LaNiGeN [P4/nmm] by GGA-PBEsol -> volume 15.7 Å³/atom
Ti2TaS6 [C2/m] by rVV10 -> volume 19.7 Å³/atom
ScHfPt4Si2 [Amm2] by GGA-PBEsol -> volume 15.6 Å³/atom
HfMo$_{2}$Sn [P2$_{1}$/m] by GGA-PBEsol -> volume 18.2 Å³/atom
CaIrO$_{3}$ (calcium iridate) [P6$_{3}$22] by CHGNet 0.3.0 (machine-learned potential) -> volume 14.0 Å³/atom; vs lab value: CaIrO3 (Cmcm): volume 11.34 Å³/atom (diffraction)
TaVAl$_{6}$ [Cmmm], -2% biaxial strain in the (010) plane by r²SCAN -> volume 14.5 Å³/atom
In5SbSe9 [P31m] by rev-vdW-DF2 -> volume 26.5 Å³/atom
WCoNi$_{6}$ [Fmmm] by PET-OMat-S (machine-learned potential) -> volume 11.3 Å³/atom